HSE06 run on MgGa5O8 (space group F-43m) finished: V/N = 10.6 Å^3/atom
r²SCAN run on Ru2NiAl3 (space group P4/mmm), on the lattice of Ru2RhAl3 finished: density of states within about 0.2 eV of the Fermi energy = 0.515 states/eV per atom
r²SCAN run on TiAuGa (space group F-43m, cubic), (001)-plane biaxial strain: -3.6%, cell clamped out of plane finished: average nearest-neighbour interatomic distance = 2.558 Å, d_min(Ga–first shell) = 2.558 Å, longest Ga–neighbour distance in the first coordination sphere = 2.558 Å
GGA-PBEsol run on HfTaAu (space group P4/nmm, tetragonal) finished: formation energy = -0.35 eV per atom
GGA-PBEsol run on Li2MgSnS4 (space group P2/m), on the lattice of Li2MgSnSe4 (remark: without LO-TO splitting) finished: ω_max(Γ) = 316 cm⁻¹
GGA-PBEsol run on La3AlO (space group Pm-3m, cubic), [110]–[001] shear strain: +2.25% finished: λe-ph = 0.309, mean free path of electrons at 300 K = 8.150 nm
BEEF-vdW run on RbPbH2 (space group C2, monoclinic) finished: V/N = 32.8 Å^3/atom
WC run on BaCa2Bi2 (space group P-3m1, trigonal) finished: V/N = 39.5 Å^3/atom
HSE06 run on Ti3TaGa2N2 (space group P3m1, trigonal) finished: minimum optical phonon frequency ω_min at the Γ point (imaginary modes negative) = 84.01 cm⁻¹
HSE06 run on corundum-type gallium oxide finished: calculated energy band gap = 4.64 eV; vs experiment: band gap = 5.1 eV (α, corundum)
r²SCAN run on Pb3S2Se (space group P-3m1, trigonal) finished: V/N = 27.6 Å^3/atom
GGA-PBEsol run on CaMg3Se4 (space group Cm, monoclinic) finished: static εr = 7.4
GGA-PBEsol run on LiO4Cl (space group I-42m, tetragonal) finished: effective mass of electrons = 0.68 m0
SCAN run on epsilon-titanium monoxide finished: V/N = 10.3 Å^3/atom; vs experiment: TiO (Fm-3m): volume = 9.11 Å³/atom (diffraction)
GGA-PBEsol run on Au3Cd2 (space group I4/mmm, tetragonal) (remark: doubtful: it relaxed to a cell whose proportions differ from the given one's by over 8%) finished: incompressibility = 127 GPa
HSE06 run on AlSnGe2C3N (space group Pm, monoclinic) finished: calculated density = 5.627 g/cc, average nearest-neighbour interatomic distance = 1.975 Å, unit-cell edge length a = 5.361 Å, b = 3.277 Å, length of lattice vector c = 5.728 Å, β (conventional cell) = 90.08 deg
SOGGA run on Cu2Te2S (space group C2/m, monoclinic), (001) biaxial strain, ε = -1.5% finished: density of states within about 0.2 eV of the Fermi energy = 0.498 states/eV per atom, strain energy = 1.086 meV/atom, ⟨σ∥⟩ (tension positive) = -0.497 GPa
SevenNet-0 (machine-learned potential) run on YLu2ScO6 (space group P1) finished: V/N = 13.8 Å^3/atom
HSE06 run on Ga2B2AsBi3 (space group C2, monoclinic) finished: density of states within about 0.4 eV of the Fermi energy = 0.016 states/eV per atom, enthalpy of mixing ΔH_mix from the I-42m end members Ga4AsBi3 and B4AsBi3 = 73.16 meV/atom
MACE-MPA-0 (machine-learned potential) run on Co3NiMn4 (space group Im-3m, cubic) (remark: without LO-TO splitting) finished: ω_max(Γ) = 284 cm⁻¹
rigid-ion Morse (force field) run on Sr2ZnO3 (space group Immm, orthorhombic) (remark: without LO-TO splitting) finished: ω_max(Γ) = 597 cm⁻¹
r²SCAN run on HfCo2In (space group Fm-3m, cubic) finished: formation energy = -0.27 eV per atom
GGA-PBEsol run on InAl4P4As (space group R3m) finished: minimum optical phonon frequency ω_min at the Γ point (imaginary modes negative) = 48.05 cm⁻¹, ε∞ (isotropic average) = 8.979, κl,avg (300 K) = 30.33 W/m-K, in-plane (⊥ c) lattice thermal conductivity at 300 K = 38.41 W/m-K, average κL at 300 K (isotopically pure) = 30.37 W/m-K, static refractive index n(0) averaged over directions = 2.997
HSE06+D3 run on TeCl3 (space group Cm, monoclinic) finished: calculated energy band gap = 3.64 eV